PBE run on cubic dilithium sulfide, strained +1.5% in shear between [110] and [001] (remark: without LO-TO splitting) finished: highest optical phonon frequency at Γ = 376 cm⁻¹ [experiment: unstrained Li2S (Fm-3m): highest zone-centre phonon 373 cm⁻¹ (powder, Raman spectroscopy)]
SevenNet-l3i5 (machine-learned potential) run on hexagonal Co6MoTi (space group P-6m2) (remark: without LO-TO splitting) finished: highest optical phonon frequency at Γ = 275 cm⁻¹